formula	symmetry	case	method	remark	result
1T-HfSe2	P-3m1	carriers: holes	PBEsol, with HSE06's band energies	-	acoustic phonons' share of the holes' resistance, to the nearest 5% 0.00 %; holes' density-of-states mass on HSE06's bands 0.48 mₑ
Al2 Cs2 Ge1 O9 Te1	P2_1/m, no. 11	-	HSE06, of the electrons alone, at long wavelengths	-	birefringence 0.025; refractive index 1.695
Gd1 Nd1 O3	Pna2_1, no. 33	-	DFT-r2SCAN	without LO-TO splitting	top optical phonon 570 cm⁻¹
Be8 Co1 Ni4	P2/m, no. 10	-	r2SCAN, harmonic	-	top of the phonon spectrum by r2SCAN 604 cm⁻¹; lowest phonon among the waves that double the cell (negative if imaginary) by r2SCAN 58 cm⁻¹; ratio of the lowest phonon gap's upper edge to its lower (1 if there is no gap) by r2SCAN 1.03; harmonic heat capacity per volume at 298 K by r2SCAN 3.63 MJ/(m³·K)
Be4 Ge4 Hf3 Lu1(111) surface	Fmm2, no. 42	-	DFT-r2SCAN	-	surface energy 1.68 J/m²
Bi3 O9 Sm8	I-4m2, no. 119	-	r2SCAN, from the optical spectrum	-	plasma energy of the free electrons 4.07 eV
Ba1 Cd1 O2(101) surface	Pnma, no. 62	-	DFT-r2SCAN	-	surface energy 0.78 J/m²
Ge2 Te3	R-3, no. 148	-	r2SCAN+D4	-	volume 34.3 Å³ per atom
Cd1 Sb4 Sn2 Zn1	I-4, no. 82	-	Boltzmann equation in r2SCAN+rVV10	-	share of the lattice thermal conductivity that is tunnelling between modes at 300 K by the Boltzmann equation in r2SCAN 1.13 %; mean width of the phonons, as a share of their frequency, at 300 K by the Boltzmann equation in r2SCAN 1.18 %
As1 Ba2 Cs2 K1 O12 W2	P-1, no. 2	-	r2SCAN0	-	calculated least direct gap 6.46 eV; density 4.78 g/cm³; energy above competing phases 30 meV/atom
La3CuO6	P2/m	-	r2SCAN+U+rVV10	-	density 6.51 g/cm³; energy above competing phases 10 meV/atom
As1 P7	Pm, no. 6	-	DFT-HSE06	-	net moment 0.00 μB per atom
Cu16 Ga1 Li8 Si7	Fm-3m, no. 225	-	DFT-r2SCAN	-	contrast of the reflectance between polarisations at 633 nm 0 points; redness a* less yellowness b* 54
In3 O6 Sn1	Ia-3, no. 206	pH: 7.4	a Pourbaix diagram (r2SCAN+rVV10, with tabulated energies of ions and oxides)	-	driving force to decompose in water at pH 7.4 and 0.7 V 0.19 eV per atom; share of its atoms other than O and H that dissolve or leave as gas at pH 7.4 and 0.7 V 0.00 %; volume of the solids with oxygen that it turns into at pH 7.4 and 0.7 V, over its own 1.7
O6 Po1 Ti2	Pbcn, no. 60	gap: own, wavelength: 589, thickness: 500	DFT-r2SCAN	-	calculated height of the onset of absorption above the band gap 0.13 eV; refractive index at 589 nm 2.66; birefringence at 589 nm 0.177
Nb3 O6 Pa1(10-11) surface	R-3, no. 148	-	DFT-r2SCAN	-	ionization potential 2.79 eV
B1 Co1 V1	P-62m, no. 189	-	DFT-PBEsol	-	calculated band gap 0.00 eV
SnTe2	P-3m1	-	r2SCAN+rVV10	-	net moment 0.00 μB per atom
V3O7 (trivanadium heptoxide)	R3m, no. 160	-	r2SCAN+U	-	volume 33.3 Å³ per atom
Cu2 S3 Si1 Te1 Zn1	Cm, no. 8	-	strained cells' stresses (r2SCAN)	-	longitudinal modulus, as AMSET was given it 122 GPa
Ti3Ta2N4	P-3m1	-	r2SCAN, from the optical spectrum	-	plasma energy of the free electrons 5.45 eV
Ti4TaN5	P63/mmc	(10-17) surface	DFT-r2SCAN	-	surface energy 2.23 J/m²
O13 Ti5 W1	C2, no. 5	-	DFT-HSE06	-	net moment 0.00 μB per atom
Po1 Se2	P-3m1, no. 164	-	optB86b-vdW	-	energy of formation -0.12 eV per atom
Mg1 Nb6 O16	P1, no. 1	-	DFT-PBEsol	-	volume 11.7 Å³ per atom
Cu3HfO4	C2/m	-	DFT-r2SCAN	-	bulk modulus 92 GPa
Cr2BeSi3	P3112	(11-21) surface	DFT-r2SCAN	-	surface energy 2.01 J/m²
Cd1 Pb2 S3	P-3m1, no. 164	-	HSE06 with spin-orbit coupling	-	calculated band gap 0.99 eV
Pb1 Sc3 Te6	R-3, no. 148	-	DFT-r2SCAN	-	net moment 0.00 μB per atom
Bi2 In4 S9	P2_1/m, no. 11	-	r2SCAN+rVV10	-	shear modulus 22 GPa; Young's modulus 55 GPa
Cl1 Li2 O2 V1	C2/m, no. 12	-	r2SCAN+U	-	bulk modulus 93 GPa
LaRu2Ga2B	P4/mmm	-	DFT-PBEsol	-	energy of formation -0.62 eV per atom